{"formula": "B2 MgTl", "sg": "Pm-3m", "xc": "r2SCAN meta-GGA", "N(E) within ~0.4 eV of EF [states/eV per atom]": 0.357}
{"formula": "CsCl-type RuAl", "xc": "PBE+SOC", "N(E) within ~0.4 eV of EF [states/eV per atom]": 0.729}
{"formula": "α-W", "xc": "DFT (PBEsol)", "N(E) within ~0.4 eV of EF [states/eV per atom]": 0.470, "polarization-averaged intraband plasma energy [eV]": 7.830, "ρ0λ averaged over transport directions [10⁻¹⁶ Ω m²]": 7.878, "measured": "plasma energy = 6.2 eV (295 K, Drude fit); W (Im-3m): product of resistivity and mean free path = 10.1 10⁻¹⁶ Ω m² (film, by Fuchs' model, Fuchs-Sondheimer fit of resistivity against thickness)"}
{"formula": "Sc2ZnCd", "sg": "Fm-3m", "xc": "DFT (PBEsol)", "N(E) within ~0.4 eV of EF [states/eV per atom]": 0.922, "arithmetic mean of the Voigt and Reuss shear moduli [GPa]": 39.91, "Young's modulus (Voigt–Reuss–Hill average) [GPa]": 102.6, "highest Γ-point phonon frequency of the simulation cell [cm^-1]": 207.6, "alloy formation enthalpy from the Pm-3m parent compounds ScZn and ScCd [meV atom⁻¹]": 25.04, "VRH Poisson's ratio": 0.286}
{"formula": "Rb", "sg": "Im-3m", "xc": "DFT (PBE)", "N(E) within ~0.4 eV of EF [states/eV per atom]": 0.913, "C11 [GPa]": 3.00, "C12 [GPa]": 2.72, "C44 [GPa]": 1.76, "measured": "C11 = 2.96 GPa (single crystal, 298 K), C12 = 2.5 GPa (cubic, single crystal, 170 K), C44 = 1.71 GPa (cubic, single crystal, 170 K)"}
{"formula": "LiAg", "sg": "P4/nmm", "case": "superlattice period 2 + 2", "xc": "DFT (PBE)", "N(E) within ~0.4 eV of EF [states/eV per atom]": 0.305}
{"formula": "Pd", "sg": "Fm-3m", "xc": "PW91", "remark": "doubtful", "N(E) within ~0.4 eV of EF [states/eV per atom]": 1.601}
{"formula": "CsCl-type RhAl", "xc": "DFT (PBEsol)", "remark": "doubtful", "N(E) within ~0.4 eV of EF [states/eV per atom]": 0.287}
{"formula": "face-centered cubic Ti", "xc": "DFT (PBE)", "N(E) within ~0.4 eV of EF [states/eV per atom]": 1.689}
{"formula": "fcc Ca", "sg": "Fm-3m", "xc": "DFT (PBE)", "N(E) within ~0.4 eV of EF [states/eV per atom]": 1.188}
{"formula": "RuO2", "sg": "P42/mnm", "xc": "DFT-LDA", "N(E) within ~0.4 eV of EF [states/eV per atom]": 0.664}
{"formula": "antiperovskite Sc3InC", "sg": "Pm-3m", "xc": "r2SCAN meta-GGA", "remark": "doubtful: the average over energy may be far from the value at the Fermi level itself, and can even change the other way", "N(E) within ~0.4 eV of EF [states/eV per atom]": 0.202}
{"formula": "Li", "sg": "Im-3m", "xc": "rSCAN", "N(E) within ~0.4 eV of EF [states/eV per atom]": 0.451}
{"formula": "hcp Hf", "sg": "P63/mmc", "xc": "DFT-LDA", "N(E) within ~0.4 eV of EF [states/eV per atom]": 0.896}
{"formula": "AgIr", "sg": "P4/mmm", "xc": "DFT (PBEsol)", "N(E) within ~0.4 eV of EF [states/eV per atom]": 1.310, "spin polarization P close to the Fermi level [%]": -5.47, "maximum atom-resolved spin moment [μB]": 0.327}
{"formula": "Ta3V", "sg": "Fm-3m", "xc": "DFT (PBE)", "N(E) within ~0.4 eV of EF [states/eV per atom]": 1.410}
{"formula": "hexagonal VB2", "xc": "DFT (PBEsol)", "N(E) within ~0.4 eV of EF [states/eV per atom]": 0.377, "arithmetic mean of the Voigt and Reuss shear moduli [GPa]": 258.3, "Young's modulus (Voigt–Reuss–Hill average) [GPa]": 602.0, "C11 [GPa]": 713.7, "C12 [GPa]": 123.3, "C13 [GPa]": 132.8, "measured": "Young's modulus = 510 GPa"}
{"formula": "rock-salt NbC", "sg": "Fm-3m", "xc": "DFT (PBE)", "N(E) within ~0.4 eV of EF [states/eV per atom]": 0.371, "polarization-averaged intraband plasma energy [eV]": 7.448, "ρ0λ averaged over transport directions [10⁻¹⁶ Ω m²]": 7.186}
{"formula": "Li5Mg3", "sg": "Cmmm", "xc": "DFT (PBE)", "N(E) within ~0.4 eV of EF [states/eV per atom]": 0.456, "arithmetic mean of the Voigt and Reuss shear moduli [GPa]": 10.72, "Young's modulus (Voigt–Reuss–Hill average) [GPa]": 27.72, "highest Γ-point phonon frequency of the simulation cell [cm^-1]": 354.9, "VRH Poisson's ratio": 0.293, "longitudinal acoustic velocity (polycrystalline average) [km s⁻¹]": 5.753}
{"formula": "auricupride (AuCu3)", "xc": "LAK", "N(E) within ~0.4 eV of EF [states/eV per atom]": 0.260}
{"formula": "Al3In", "sg": "I4/mmm", "xc": "DFT-LDA", "N(E) within ~0.4 eV of EF [states/eV per atom]": 0.415, "mixing energy relative to In and Al in the I4/mmm structure [meV atom⁻¹]": 135.9}
{"formula": "TiAl", "sg": "P-3m1", "case": "superlattice period 2 + 2", "xc": "DFT-LDA", "N(E) within ~0.4 eV of EF [states/eV per atom]": 0.784}
{"formula": "Nb2VB6", "sg": "R-3m", "xc": "RPBE", "N(E) within ~0.4 eV of EF [states/eV per atom]": 0.394}
{"formula": "cubic YSn3", "xc": "DFT (PBEsol)", "N(E) within ~0.4 eV of EF [states/eV per atom]": 0.512, "arithmetic mean of the Voigt and Reuss shear moduli [GPa]": 21.40, "Young's modulus (Voigt–Reuss–Hill average) [GPa]": 57.88, "C11 [GPa]": 81.58, "C12 [GPa]": 57.00, "C44 [GPa]": 31.03}
{"formula": "CuIr3", "sg": "Pm-3m", "xc": "PW91", "N(E) within ~0.4 eV of EF [states/eV per atom]": 1.401, "highest Γ-point phonon frequency of the simulation cell [cm^-1]": 194.2, "mixing energy relative to Ir and Cu in the Fm-3m structure [meV atom⁻¹]": 216.7}
{"formula": "body-centered cubic Ba", "xc": "r²SCAN+D4", "N(E) within ~0.4 eV of EF [states/eV per atom]": 1.300}
{"formula": "body-centered cubic V", "xc": "DFT-LDA", "N(E) within ~0.4 eV of EF [states/eV per atom]": 1.596}
{"formula": "TiInN2", "sg": "P4/mmm", "case": "superlattice period 1 + 1", "xc": "DFT (PBEsol)", "N(E) within ~0.4 eV of EF [states/eV per atom]": 0.421, "arithmetic mean of the Voigt and Reuss shear moduli [GPa]": 106.3, "Young's modulus (Voigt–Reuss–Hill average) [GPa]": 273.9, "polarization-averaged intraband plasma energy [eV]": 4.782, "in-plane Drude plasma frequency [eV]": 5.200, "free-carrier plasma energy in the c direction [eV]": 3.811}
{"formula": "LiZn", "sg": "Pmma", "xc": "DFT (PBEsol)", "N(E) within ~0.4 eV of EF [states/eV per atom]": 0.320, "highest Γ-point phonon frequency of the simulation cell [cm^-1]": 440.9}
{"formula": "3C-Ag", "xc": "DFT (PBEsol)", "N(E) within ~0.4 eV of EF [states/eV per atom]": 0.301, "arithmetic mean of the Voigt and Reuss shear moduli [GPa]": 35.34, "Young's modulus (Voigt–Reuss–Hill average) [GPa]": 96.41, "C11 [GPa]": 142.7, "C12 [GPa]": 105.9, "C44 [GPa]": 54.61, "measured": "shear modulus = 29 GPa (fcc), Young's modulus = 76 GPa (fcc), C11 = 124 GPa (fcc, 298 K), C12 = 93.4 GPa (fcc, 298 K), C44 = 45.3 GPa (single crystal, 298 K)"}
{"formula": "fcc Ir", "sg": "Fm-3m", "xc": "WC", "N(E) within ~0.4 eV of EF [states/eV per atom]": 0.936}
{"formula": "rock-salt TiC", "sg": "Fm-3m", "xc": "r2SCAN meta-GGA", "N(E) within ~0.4 eV of EF [states/eV per atom]": 0.139, "polarization-averaged intraband plasma energy [eV]": 3.822, "ρ0λ averaged over transport directions [10⁻¹⁶ Ω m²]": 23.38}